PBE predicts that monoclinic YNbO₄ (P2/c) has an average electron effective mass of 1.85 m0. r²SCAN+rVV10 gives Sb incorporated on the S sublattice (Sb_S) in monoclinic PdSeS (P2₁/c) (1 in 8) a ΔE_sub of 0.2 eV. LDA gives Sb incorporated on the Te sublattice (Sb_Te) in rhombohedral AgAlTe₂ (R3̄m) (1 in 14) a mean density of states in a window of roughly ±0.4 eV centred on EF of 0.368 states/eV per atom. r2SCAN predicts that neutral interstitial Se (Seᵢ) in antifluorite Li₂Se (48-atom cell, Se-rich) (remark: doubtful: it includes the strain energy of another functional's geometry) has a formation enthalpy of 1.8 eV. PBE predicts that hexagonal BaCu(101̄0) (P6₃/mmc) (7.7 Å film) has a WF of 2.7 eV. Measurements on BaCu (P63/mmc) find a work function of 2.5 eV. r2SCAN gives orthorhombic ZrGeTe₄(110) (Cmc2₁) (7.7 Å film) an E_vac − E_CBM of 4.3 eV. r2SCAN predicts that B19 Mg₀.₅Cd₀.₅(110) (5.5 Å film) has a WF of 4.2 eV. PBEsol predicts that N incorporated on the O sublattice (N_O) (site 1 of 2) in orthorhombic TiO₂ (Imma) (under +3% of biaxial strain in the (100) plane, 12.5% N) has a length of lattice vector a of 3.727 Å, a lattice parameter b of 3.886 Å, a lattice parameter c of 9.839 Å, an average nearest-neighbor distance at the 3-coordinate dopant site of 2.001 Å and a change in average atomic volume of 1.434 %.